Crystal, Space group, Case, Method, Remark, Result, experimental value
HfTi3Si4, Pmmm, +0.5% biaxial strain in the (001) plane, PET-MAD-S 1.6 (machine-learned potential), -, cell volume per atom 15 Å³/atom, -
Ru2NiPt, "C2/m, monoclinic", -, DFT (PBE), doubtful: it includes the strain energy of another functional's geometry, enthalpy of formation 0.1 eV/atom, -
wurtzite GaN, P63mc, -, DFT-LDA, -, ε(0) 10, static permittivity 8.9 (300 K)
Li2KF3, "Immm, orthorhombic", at 4.5 GPa, DFT (PBEsol), doubtful, m_h* (harmonic average over directions) 3.015 m0, -
Ti2ZrBa3O9, "Pmm2, orthorhombic", +1.12% shear strain between [010] and [100], rigid-ion Morse (force field), doubtful, E_strained − E_unstrained 0.581 meV per atom; τ_shear 1.230 GPa, -
HfMg2GeO6, "R3, rhombohedral", -, DFT (PBE), -, enthalpy of formation -2.6 eV/atom, -
GeBi2SeTe3, -, sheet, rVV10, doubtful, EA 4.3 eV, -
MnCoAgSn, F-43m, -1.6% uniaxial strain along [111], DFT-LDA, -, "density of electronic states g(E) within roughly 0.2 eV on either side of the Fermi level 0.803 states/eV per atom; average v_F 3.483 10⁵ m/s; spin polarization ratio near the Fermi energy -28.89 %; largest atomic spin magnetic moment 3.245 μ_B; E_strained − E_unstrained 1.841 meV per atom; uniaxial stress (+ tensile, − compressive) -2.610 GPa", -
NiMo, "P4/mmm, tetragonal", -, DFT (r2SCAN), -, cell volume per atom 13 Å³/atom, -
fluorite-type stannic oxide, -, -, vdW-DF-cx, -, density of electronic states g(E) within roughly 0.2 eV on either side of the Fermi level 0.023 states/eV per atom; G_VRH 58.40 GPa; VRH Young's modulus 158.9 GPa; elastic stiffness c11 466.4 GPa; elastic stiffness c12 51.08 GPa; elastic stiffness c44 15.42 GPa, "SnO2 (P42/mnm): Young's modulus 262 GPa (single crystal, Voigt-Reuss-Hill average of ultrasonic elastic constants); SnO2 (rutile, P42/mnm): shear modulus 101.67 GPa (298 K, Hill average from single-crystal constants, ultrasonic pulse)"
rubidium hexafluoroarsenate, "R-3, rhombohedral", -0.8% uniaxial strain along [0001], MACE-MPA-0 (machine-learned potential), -, cell volume per atom 18 Å³/atom, -
platinum(IV) sulfide, -, "nanosheet, +1% biaxial strain in its plane", DFT (r2SCAN), -, calculated lowest direct bandgap 2.114 eV, -